DFT results

DFT (r2SCAN) run on α-iron tetraphosphide [P2_1/c, monoclinic] finished: a-axis lattice constant = 4.615 Å, b-axis length = 13.641 Å, unit-cell edge length c = 6.997 Å, lattice angle β = 101.57 °
DFT-PBEsol run on AgAsSe2 [R-3m] finished: a-axis lattice constant = 3.868 Å, unit-cell edge length c = 19.052 Å [lab value: a = 3.915, c = 20.376 Å (diffraction)]
DFT-PBE run on In3CuK2Se6 [C2/c, monoclinic] finished: a-axis lattice constant = 11.677 Å, b-axis length = 11.695 Å, unit-cell edge length c = 21.790 Å, lattice angle β = 97.89 °
LAK run on ilmenite sodium bismuthate [R-3, rhombohedral] finished: a-axis lattice constant = 5.626 Å, unit-cell edge length c = 15.716 Å [lab value: a = 5.56, c = 16.02 Å (diffraction)]
optB86b-vdW run on hcp osmium finished: a-axis lattice constant = 2.744 Å, unit-cell edge length c = 4.331 Å [lab value: a = 2.73, c = 4.31 Å]
SCAN run on α-diniobium carbide [Pnma, orthorhombic] finished: a-axis lattice constant = 10.963 Å, b-axis length = 3.088 Å, unit-cell edge length c = 4.964 Å
DFT (LDA) run on ZnBr2 (zinc bromide) [I4_1/acd, tetragonal] finished: a-axis lattice constant = 10.918 Å, unit-cell edge length c = 21.446 Å [lab value: a = 11.389, c = 21.773 Å (diffraction)]
DFT-PBEsol run on carlinite (thallium(I) sulfide) finished: a-axis lattice constant = 12.138 Å, unit-cell edge length c = 17.950 Å [lab value: a = 12.12, c = 18.175 Å (carlinite)]
HSEsol run on IrSe2 (iridium diselenide) [Pnma, orthorhombic] finished: a-axis lattice constant = 20.763 Å, b-axis length = 3.728 Å, unit-cell edge length c = 5.896 Å [lab value: a = 20.94, b = 3.74, c = 5.93 Å (diffraction, on the paper's own axes)]
DFT (r2SCAN) run on rock-salt lithium hydride finished: a-axis lattice constant = 4.011 Å [lab value: a = 4.08 Å (NaCl type, 298 K)]
revPBE+D3 run on chalcopyrite lithium gallium telluride finished: a-axis lattice constant = 6.210 Å, unit-cell edge length c = 11.737 Å [lab value: a = 6.338, c = 11.701 Å (chalcopyrite, 300 K, powder XRD)]
DFT-PBEsol run on rock-salt magnesium sulfide [Fm-3m, cubic] finished: a-axis lattice constant = 5.185 Å [lab value: a = 5.2 Å (298 K, X-ray powder diffraction)]
MS2 run on B27 titanium monosilicide finished: a-axis lattice constant = 6.504 Å, b-axis length = 3.621 Å, unit-cell edge length c = 4.987 Å [lab value: a = 6.55, b = 3.64, c = 4.99 Å (published cell of synthetic TiSi, on the paper's own axes)]
optB88-vdW run on Al2Co3Si3O12 garnet finished: a-axis lattice constant = 11.511 Å [lab value: a = 11.46 Å (diffraction)]
LAK run on NaB15 [Imma] finished: a-axis lattice constant = 5.862 Å, b-axis length = 10.281 Å, unit-cell edge length c = 8.450 Å [lab value: a = 5.847, b = 10.298, c = 8.415 Å (diffraction, on the paper's own axes)]
HSEsol run on MnSn2 [I4/mcm] finished: a-axis lattice constant = 6.864 Å, unit-cell edge length c = 5.470 Å [lab value: a = 6.644, c = 5.421 Å (157 K, diffraction)]